NbAu2 in I4/mmm, #139 by OFR2 → V/N 17 Å3/atom; vs experiment: NbAu2 (P6/mmm): volume 16.89 Å³/atom (diffraction)
MnAl3 in P42/mnm, #136, (100) facet, 12.4 Å film by DFT (r2SCAN) → net magnetization 0.5 μB per atom
Bi3SbTe2 in C2/c, #15, (010) facet, 13.9 Å film by DFT (r2SCAN) → E_vac − EF 3.7 eV
Cs2PbCl2At2 in I4/mmm, #139 by hybrid DFT (HSE06) → lattice parameter a 5.757 Å, c 19.66 Å, ρ 4.913 g/cm3, mean nearest-neighbor separation 3.263 Å, minimum interatomic distance 2.879 Å
Sc4AgCu2Zn in R-3m, #166, neutral Ag vacancy (V_Ag), 32-atom cell by DFT (r2SCAN) → mean radial shift ⟨Δr⟩ of the defect's first neighbours (negative if inward) -0.093 Å, maximum change in position of a host atom 0.100 Å
hexagonal LaH3O3 in P63/m, (0001) surface, 7.6 Å film by hybrid DFT (HSE06) → film thickness measured between the outermost atomic centers 7.152 Å, minimum interatomic distance 0.957 Å
dirubidium chromium tetrachloride (Rb2CrCl4) in I4/mmm, #139 by hybrid DFT (HSE06) (remark: doubtful: it includes the strain energy of another functional's geometry) → enthalpy of formation -1.8 eV atom⁻¹
BaSrMgH6 in P3m1, #156 by hybrid DFT (HSE06) → computed electronic band gap 3.8 eV
Ga4AsP2Bi in P-42m, #111 by DFT (r2SCAN) → V/N 23 Å3/atom
HfTa5Mo6 in Immm, (001) surface, 20.4 Å film by HSEsol (remark: doubtful: it includes the strain energy of another functional's geometry) → surface energy per unit area 3.1 J/m²
V7Ge in Pm-3, #200, Sn dopant on a Ge site (Sn_Ge), 1 in 4 by DFT-PBEsol → substitution energy 1.2 eV
La2PtAl6Si4 in R-3m, #166, Ga dopant on a Si site (Ga_Si) (site 1 of 2), 1 in 16 by PET-OMAD-S (machine-learned potential) → substitution energy 0.1 eV
RhPd3 in I4/mmm, #139 by hybrid DFT (HSE06) → computed electronic band gap 0.0 eV
Y3Ga in Cmmm, #65 by SG4 → V/N 27 Å3/atom
Cd3Hg2S4Se in F222, #22, Al dopant on a Cd site (Al_Cd) (site 2 of 2), 1 in 9 by hybrid DFT (HSE06) → computed largest eigenvalue gap in the neighborhood of the Fermi level 0.888 eV, computed electronic gap between occupied and empty levels 0.000 eV
CaYCuTe3 in P21/m by DFT (LDA) (remark: doubtful: it includes the strain energy of another functional's geometry) → enthalpy of formation -1.1 eV atom⁻¹
BaBS3 in P1, #1, neutral B vacancy (V_B) (site 2 of 2), 30-atom cell by TASK (remark: doubtful) → computed largest eigenvalue gap in the neighborhood of the Fermi level 1.967 eV
fluorite-type PtSn2, Ta dopant on a Sn site (Ta_Sn), 1 in 16 by DFT (LDA) (remark: doubtful: it includes the strain energy of another functional's geometry) → substitution energy 0.5 eV
dinickel boride (Ni2B) in I4/mcm, #140, Rh dopant on a Ni site (Rh_Ni), 1 in 16 by DFT (r2SCAN) → lattice parameter a 4.959 Å, c 4.252 Å, ⟨d⟩ from the doped site to its 15 NNs 2.496 Å, volumetric strain based on volume per atom 2.200 %
ScAl2Si in P4/mmm, #123, Ge dopant on an Al site (Ge_Al), 1 in 16 by DFT (r2SCAN) → substitution energy 0.2 eV
V4Co4SiGe3 in P-43m by WC (remark: doubtful: it includes the strain energy of another functional's geometry) → enthalpy of formation -0.5 eV atom⁻¹
Y2PtIn, (110) film, about 10 Å thick (on the ordered crystal's own axes), with Ga for the outermost In by DFT (r2SCAN) → E_vac − EF 3.3 eV
Be17Ta2 in R-3m, #166, neutral Be-on-Ta antisite (Be_Ta), 38-atom cell by rev-vdW-DF2 → D(E) averaged from about 0.4 eV below to about 0.4 eV above EF 0.157 states/eV per atom
Sc3HfZn4 in P4/mmm by DFT (r2SCAN) → D(E) averaged from about 0.4 eV below to about 0.4 eV above EF 0.697 states/eV per atom